When monoclinic tin tantalum oxide (SnTa2O6) [C2/c, #15] (temperature: 300) is calculated with r²SCAN, the lattice thermal conductivity along [001] at room temperature obtained by solving the BTE with r2SCAN force constants is 4.03 W/m·K.
When a (211) slab of cubic Ru3Ge4Sb3 [Im-3m, #229] is calculated with r²SCAN, the E_vac − E_F is 4.6 eV.
When tetragonal magnesium scandium zirconium nitride (MgSc2ZrN4) [P4/mmm, #123] is calculated with r²SCAN, the shear modulus is 149 GPa and the modulus of elasticity is 361 GPa.
We ran Meep, on r²SCAN on SrOs2B2 [Fddd] and found that its contrast of the reticle's dense line/space pattern is 97.7 % and its mask ΔBF between two pitches is 5.9 nm.
When monoclinic B3O2F5 [P2_1/c, #14] is calculated with HSE06, the calculated E_gap is 10.7 eV.
We ran HSE06 on tetragonal hafnium zirconium oxide (HfZrO4) [I-4m2, #119] and found that its calculated E_gap is 5.6 eV.
When trigonal indium tin tantalum oxide (InSnTaO6) [P321, #150] is calculated with r²SCAN, the bulk elastic modulus is 182 GPa.
We ran r²SCAN on monoclinic rubidium manganese oxide (RbMn4O8) [C2/m, #12] and found that its formation energy per atom is -2.1 eV/atom.
We ran DD-r²SCANH with spin-orbit coupling on cubic Cs2AlRe(CN)6 [Fm-3m, #225] and found that its calculated E_gap is 4.7 eV.
When monoclinic La2AcTaNb2O12 [Cc, #9] is calculated with HSEsol, the calculated E_gap is 4.6 eV.
When Rh3Sn2Bi [P-62m] is calculated with r²SCAN, the formation energy per atom is -0.4 eV/atom.
When rhombohedral calcium titanium oxide (CaTiO3) [R-3, #148] is calculated with r²SCAN+U, the average volume per atom is 12 Å³/atom. Experiment gives CaTiO3 (Pnma) a volume of 11.18 Å³/atom (298 K, diffraction).